AuGa2 [Fm-3m], +1.5% biaxial strain in the (001) plane; DFT (PBEsol); electron-phonon resistivity at 300 K 9.8 μΩ·cm [measured: unstrained AuGa2 (Fm-3m): resistivity 12.9 μΩ cm (293 K, quoted from Jan and Pearson)]
rock salt TiC [Fm-3m], (001)-plane biaxial strain: +2.4%, cell clamped out of plane; DFT (PBEsol); electron-phonon resistivity at 300 K 15.6 μΩ·cm [measured: unstrained TiC (Fm-3m): resistivity 51 μΩ cm (298 K)]
Al3Ta [P4/mmm]; DFT (PBEsol); electron-phonon resistivity at 300 K 12.9 μΩ·cm [measured: Al3Ta (I4/mmm): resistivity 141.9 μΩ cm]
Pt [Fm-3m]; DFT (PBEsol); electron-phonon resistivity at 300 K 8.3 μΩ·cm [measured: resistivity 10.6 μΩ cm (wire)]
fluorite-type CoSi2 [Fm-3m], +1.5% uniaxial strain along [001]; r2SCAN meta-GGA; electron-phonon resistivity at 300 K 9.1 μΩ·cm [measured: unstrained CoSi2 (fluorite, Fm-3m): resistivity 15 μΩ cm (298 K, approximate)]
YB6 [Pm-3m], P = 7.5 GPa; DFT (PBEsol); electron-phonon resistivity at 300 K 37.1 μΩ·cm [measured: YB6 (Pm-3m) at ambient pressure: resistivity 40 μΩ cm (293 K)]
bcc Ta, P = 3 GPa; DFT (PBEsol); electron-phonon resistivity at 300 K 11.8 μΩ·cm [measured: Ta (bcc, Im-3m) at ambient pressure: resistivity 12.4 μΩ cm (291 K)]
PtRhIr2 [I4/mmm]; DFT (PBEsol); electron-phonon resistivity at 300 K 7.2 μΩ·cm